At the r2SCAN level, KLiF₂ in C2/c, monoclinic shows an average volume per atom of 14.1 A^3/atom.
At the r2SCAN level, a CaAl₂Ge₂O₈(101̄1) slab in P3̄, trigonal shows a surface energy γ of 0.94 J/m^2.
According to HSE06, SrEr₂S₄ in Pnma, orthorhombic (remark: 4f moments left out) has a magnetic moment of 0.00 μB per atom.
According to r2SCAN+U, Ba₂CoSi₂O₇ in C2/c, monoclinic has an average volume per atom of 15.0 A^3/atom. As measured, it has a volume of 14.91 Å³/atom (diffraction).